Calculated properties

Compound & Space group & Case & Functional & Remark & Result & measured \\
\hline
2H delafossite CuAlO$_{2}$ & - & - & LDA (VWN) & - & calculated minimum vertical band gap 2.531 eV & - \\
MgCd2WN4 & I-42m & - & GW (G0W0@r2SCAN) & - & calculated minimum vertical band gap 3.112 eV & - \\
Cd4SnS3Se2 & Imm2 & - & HISS & - & average DOS within approximately ±0.2 eV of the Fermi level 0.056 states/eV per atom & - \\
ordered MoTe$_{0.5}$Se$_{1.5}$ & C2/m & - & r2SCAN+rVV10 & doubtful & CBM effective mass 0.65 m_e & - \\
Ba$_{3}$As$_{2}$ & P-3m1 & - & PBEsol & - & volume per atom 36 Å^3/atom & - \\
LaAuGa$_{2}$ & R-3m & -3% equibiaxial strain in (0001) & PET-MAD-S 1.6 (machine-learned potential) & - & lowest optical phonon frequency at Γ (imaginary shown as negative) 79.60 cm⁻¹ & - \\
HfTi$_{2}$SnC$_{4}$ & P3m1 & - & PBEsol & - & Θ$_{D}$ (elastic) 385.8 K & - \\
SrSnP$_{2}$O$_{8}$ & P-3 & - & HISS+SOC & - & C$_{13}$ 37.47 GPa; C$_{33}$ 78.89 GPa; C$_{44}$ 28.87 GPa; VRH Poisson's ratio 0.234; polycrystalline longitudinal elastic wave velocity v$_{l}$ 4.734 km s⁻¹; shear sound speed (polycrystalline) 2.792 km s⁻¹ & - \\
MgSnSbBi & R3m & - & r²SCAN & - & ΔH$_{f}$ -0.1 eV per atom & - \\
InSb & Cmcm & - & HSE12s & without LO-TO splitting & top zone-centre optical mode 161 cm⁻¹ & InSb (zincblende, F-43m): highest zone-centre phonon = 179.6 cm⁻¹ (300 K, polarized micro-Raman) \\
TiFe2Co2Au & Imm2 & +1% biaxial strain in the (001) plane & r²SCAN & doubtful & lattice parameter a 4.860 Å; cell length b 4.871 Å; lattice parameter c 6.691 Å; calculated density 9.948 g/cm³; mean nearest-neighbour distance 2.517 Å; shortest Fe nearest-neighbour distance 2.393 Å & - \\
MnRu$_{2}$Bi & Fm-3m & - & PBEsol & - & total magnetic moment per atom 1.0 μB per atom & - \\
Cu$_{4}$ZrS$_{4}$ & I-42m & -0.8% equibiaxial strain in (110) & PBEsol & without LO-TO splitting & top zone-centre optical mode 447 cm⁻¹ & - \\
CsAuF$_{6}$ & R-3 & -2% equibiaxial strain in (10-10) & PBEsol & - & calculated band gap E$_{g}$ 2.4 eV & - \\
ZnIn$_{4}$N$_{4}$S & R3m & - & PET-OMat-S (machine-learned potential) & without LO-TO splitting & top zone-centre optical mode 561 cm⁻¹ & - \\
In$_{2}$Al$_{2}$P$_{3}$As & P-4m2 & cell parameters taken from In$_{2}$Ga$_{2}$P$_{3}$As & HSE06 & without LO-TO splitting & top zone-centre optical mode 426 cm⁻¹ & - \\